Computed values

BaSbSe<sub>2</sub>F (space group P-1, #2) by r2SCAN+rVV10 -> formation energy -1.94 eV/atom
WYN<sub>3</sub> (space group C2/c, #15) by r²SCAN -> formation energy -1.21 eV/atom
Gd<sub>1.5</sub>Bi<sub>0.5</sub>Sn<sub>2</sub>O<sub>7</sub> (space group Fd-3m, #227), disordered solid solution by r²SCAN (remark: The cell didn't keep the structure that is given, since the atoms of one kind of site moved 0.09 Å together, so its values are those of a distorted form) -> formation energy -2.51 eV/atom
lacunar spinel Nb<sub>4</sub>GaS<sub>8</sub> by r²SCAN -> formation energy -1.20 eV/atom
TiHfCu (space group I4/mmm, #139), disordered solid solution by r²SCAN -> formation energy -0.11 eV/atom
La<sub>0.25</sub>Y<sub>0.75</sub>VO<sub>4</sub> (space group I4<sub>1</sub>/amd, #141), disordered solid solution by r²SCAN -> formation energy -3.29 eV/atom
rock-salt YTe (space group Fm-3m, #225) by r2SCAN+rVV10 -> formation energy -1.54 eV/atom
cubic HfO<sub>2</sub> by r²SCAN -> formation energy -3.72 eV/atom [measured: HfO2 (phase not stated): formation enthalpy -271.5 kcal/mol (298 K)]
In<sub>2</sub>CdCu<sub>2</sub>Se<sub>5</sub> (space group Cm, #8) by r2SCAN+rVV10 -> formation energy -0.56 eV/atom
Co2Fe0.25Mn0.75Al (space group Fm-3m), random alloy by r²SCAN -> formation energy -0.37 eV/atom
Ba<sub>2</sub>Sc<sub>2</sub>B<sub>4</sub>O<sub>11</sub> (space group C2/c, #15) by r²SCAN -> formation energy -3.16 eV/atom
CoWP<sub>2</sub> (space group P6<sub>3</sub>/mmc, #194) by r²SCAN -> formation energy -0.50 eV/atom
Zn<sub>0.733</sub>Cr<sub>0.267</sub>Te (space group F-43m, #216), disordered solid solution by r2SCAN+rVV10 -> formation energy -0.41 eV/atom
Cd0.25Zn0.75GeP2 (space group I-42d), random alloy by r²SCAN -> formation energy -0.25 eV/atom
In<sub>2</sub>Te (space group P-3m1, #164) by r2SCAN+rVV10 -> formation energy -0.27 eV/atom [measured: In2Te (phase not stated): formation enthalpy -19 kcal/mol (298 K)]
Fe<sub>0.733</sub>Ni<sub>0.267</sub>B (space group Cmcm, #63), disordered solid solution by r²SCAN -> formation energy -0.24 eV/atom
InSbS2 (space group R-3m) by r2SCAN+rVV10 -> formation energy -0.45 eV/atom
SrMo<sub>0.25</sub>Fe<sub>0.75</sub>O<sub>3</sub> (space group P4/mmm, #123), disordered solid solution by r2SCAN+U -> formation energy -2.44 eV/atom
Gd2Ti2O7 (space group Fd-3m) by r²SCAN -> formation energy -3.59 eV/atom [measured: formation enthalpy -3823 kJ/mol (high-temperature oxide melt solution calorimetry)]
Hf<sub>0.367</sub>Zr<sub>0.633</sub>S<sub>3</sub> (space group P2<sub>1</sub>/m, #11), disordered solid solution by r2SCAN+rVV10 -> formation energy -1.42 eV/atom
CoNiMnGa (space group Fm-3m, #225), disordered solid solution by r²SCAN -> formation energy -0.36 eV/atom
Sc0.375Y0.625VO4 (space group I41/amd), random alloy by r²SCAN -> formation energy -3.23 eV/atom
ScTeSe (space group Cmcm, #63) by r2SCAN+rVV10 -> formation energy -1.43 eV/atom
GaAl7O12 (space group R-3) by r²SCAN -> formation energy -3.15 eV/atom